DFT results

formula; space group; case; theory; remark; electron affinity (EA) [eV]; measured
Ag₂O; -; (111)-oriented slab, about 11 Å thick; PBE; -; 4.56; -
diamond cubic Si; Fd-3m; (001) surface, 6.8 Å film, hydrogen-capped; HSE06; -; 3.36; -
Pb₄C₃Ge; P3m1, no. 156; (112̄0) facet, 3.9 Å film; PBE; -; 4.04; -
rutile SnO₂; P4₂/mnm, no. 136; (100) facet, 4.8 Å film; PBE; -; 6.23; SnO2 (rutile, P42/mnm): electron affinity 4.5 eV (approximate, from conduction band minimum versus vacuum)
HfWO₄; P2₁, no. 4; (100) facet, 9.8 Å film; PBEsol; -; 4.27; -
1T-PtSe₂; P3̄m1, no. 164; two-dimensional structure, 2 layers; rev-vdW-DF2; -; 4.71; -
CdSnI₃Br; Cm, no. 8; two-dimensional structure, 2 layers; LDA; doubtful; 4.48; -
Rb₃Bi; P6₃/mmc, no. 194; (0001) facet, 17.4 Å film; WC; -; 1.25; -
NaI; Fm3̄m, no. 225; (110) facet, 9.0 Å film; HSEsol; -; 2.19; NaI (Fm-3m): electron affinity 1.5 eV
CaMg₂Sb₂; -; (0001)-oriented slab, about 8 Å thick, with Pb for the outermost Mg; r2SCAN; -; 3.06; -
Bi₂Se₂Te; -; two-dimensional structure; PBEsol; -; 4.90; -
4H-SnS2; P63mc; sheet, 3 layers; rSCAN; -; 5.41; SnS2 (P-3m1): electron affinity 4.16 eV (single crystal, 300 K, slight surface contamination, possible band bending, XPS and IPES)
Ga₃NAs₂; P3m1, no. 156; (112̄0) facet, 3.7 Å film; PBE; -; 3.19; -
YLuCl₆; C2, no. 5; two-dimensional structure, 1 layer; vdW-DF-cx; -; 3.18; -
ordered InTe₀.₅Se₀.₅; C2/m, no. 12; two-dimensional structure, 1 layer; rev-vdW-DF2; -; 4.07; -
Ga2SiTe; P3m1; (11-20) surface, 6.2 Å film; PBE; -; 4.43; -
ordered Sn₀.₂₅Si₀.₇₅; R3m, no. 160; (112̄0) facet, 10.2 Å film, hydrogen-capped; HSE06; -; 3.35; -
Ga₆Te₄SeS; -; two-dimensional structure; r2SCAN; doubtful; 3.48; -
CsPbBr₃; I4/mcm, no. 140; (100) facet, 4.2 Å film; HSE06@PBE; -; 3.73; -
Li₂NbBiO₆; R3̄, no. 148; (112̄0) facet, 10.5 Å film; HSE06@PBE; -; 6.20; -
InAl₂P₃; Imm2, no. 44; (010) facet, 17.8 Å film; r2SCAN; -; 4.47; -
ordered SnPtS₃.₅Se₀.₅; Cm, no. 8; two-dimensional structure, 1 layer; r2SCAN+D3(BJ); doubtful; 4.75; -
alpha-GeSe; Pnma, no. 62; two-dimensional structure, 3 layers; r2SCAN; -; 3.61; GeSe (Pnma): electron affinity 4.27 eV (ionisation energy less the band gap)
ordered Ga₀.₅Al₀.₅P; R3m, no. 160; (112̄0) facet, 3.9 Å film; PBE+D3(BJ); -; 3.75; -
BiSb3Te4Se2; -; sheet; PBEsol; doubtful; 4.38; -
ordered Sn₀.₅Ge₀.₅Se; Pmc2₁, no. 26; two-dimensional structure, 3 layers; rev-vdW-DF2; doubtful; 3.50; -
ordered In₀.₅Ga₀.₅As₀.₅Sb₀.₅; P3m1, no. 156; (112̄0) facet, 4.4 Å film; PBE+D3; -; 3.72; -
MgO; Fm3̄m, no. 225; (001) facet, 6.2 Å film; HSE06@PBE; -; 1.37; MgO (Fm-3m): electron affinity 1 eV
ordered Cd₀.₂Zn₀.₈Se; R3m, no. 160; (112̄0) facet, 4.1 Å film; PBE; -; 3.60; -
Ga₂AlAs₂Sb; I4̄m2, no. 119; (100) facet, 4.2 Å film; PBEsol; -; 4.00; -
ordered Hf₀.₅Ti₀.₅O₂; I4̄m2, no. 119; (100) facet, 5.9 Å film; HSE06; -; 3.58; -
Sr₂HfSnO₆; I4/m, no. 87; (100) facet, 8.7 Å film; r2SCAN; -; 3.13; -